First-principles data

With PBE+D3(BJ), we obtain for SnVSe4 (#10) (+2.4% uniaxial strain along [001]) an atomic volume of 23 Å3/atom. Calculations on Gd4SrEuO8 (#26) with PBE+U yield an atomic volume of 16 Å3/atom. With r2SCAN meta-GGA, we obtain for Nb3HfO8 (#71) (at 3 GPa) an atomic volume of 12 Å3/atom. With WC, we obtain for HfRbCsF6 (#156) an atomic volume of 18 Å3/atom. Calculations on Al4PAs3 (Pmm2) with GGA-PBEsol yield an atomic volume of 22 Å3/atom. With GGA-PBE, we obtain for LaNbO4 (Pmn21) an atomic volume of 16 Å3/atom. As measured, LaNbO4 (C2/c) has a volume of 13.95 Å³/atom (diffraction). Calculations on AlBiLa2O6 (#123) with MACE-MPA-0 (machine-learned potential) yield an atomic volume of 14 Å3/atom. With EAM (force field), we obtain for MoWTa (#42) (-3% biaxial strain in the (001) plane) an atomic volume of 16 Å3/atom.